First-principles data

1. La6GeTe3S2 [#12], +1.2% [010] uniaxial strain: HSE06 average volume per atom 30.5 A^3/atom
2. AgW3 [#225]: r2SCAN average volume per atom 16.2 A^3/atom
3. anatase titanium dioxide [#141], -1% [100] uniaxial strain: rigid-ion Morse (force field) average volume per atom 11.4 A^3/atom; vs experiment: unstrained TiO2 (I41/amd): volume = 11.35 Å³/atom (298 K, diffraction)
4. Pt6NiBi [#123]: OFR2 average volume per atom 15.8 A^3/atom
5. CuCo5 [Cmmm], +2.25% biaxial strain in the (100) plane: MACE-MPA-0 (machine-learned potential) average volume per atom 11.3 A^3/atom
6. MgSnS2 [#25]: MACE-MPA-0 (machine-learned potential) average volume per atom 21.7 A^3/atom
7. LaY2RhPd2Sn3 [#38]: MACE-MPA-0 (machine-learned potential) average volume per atom 22.8 A^3/atom
8. Zr2MoSi2 [#12]: HSE03 average volume per atom 17.4 A^3/atom
9. chromium diarsenide [#194]: LDA average volume per atom 16.4 A^3/atom
10. In2AlAs3 [#139]: PBEsol average volume per atom 21.2 A^3/atom
11. Zr4CrAlN2 [#187]: PBEsol (remark: doubtful) average volume per atom 15.4 A^3/atom
12. Li2Al2SiS6 [#9]: SevenNet-0 (machine-learned potential) average volume per atom 21.4 A^3/atom
13. MgHfRh4Zn2 [#123], P4/mmm ordered phase, 100% dissimilar pairs: PBEsol average volume per atom 14.3 A^3/atom
14. Ga2Al2B3As7 [#160], under 10 GPa pressure: MACE-MPA-0 (machine-learned potential) average volume per atom 17.3 A^3/atom
15. β-MoGe2 [I4/mmm]: PBEsol average volume per atom 14.8 A^3/atom; vs experiment: MoGe2 (Pnma): volume = 15.65 Å³/atom (diffraction)
16. Mn3Al2Ge [#65]: PBEsol average volume per atom 12.6 A^3/atom